Calculated properties

r²SCAN predicts that K2Ag(CN)2 in P-1 has a signed distance to the hull of all other phases (positive above) of 336 meV per atom.
r²SCAN predicts that Th₂OsN₄ in I4/mmm, no. 139 has an enthalpy of formation of -1.21 eV atom⁻¹.
PBEsol predicts that B2 CsI has a calculated density of 4.71 g/cm3. When CsI (Pm-3m) is measured, the density is 4.525 g/cm³ (CsCl structure).
HSE06 gives monoclinic SiAs in C2/m, no. 12 a calculated smallest direct gap of 1.64 eV. In experiments on it, the band gap is 1.45 eV (powder, diffuse reflectance).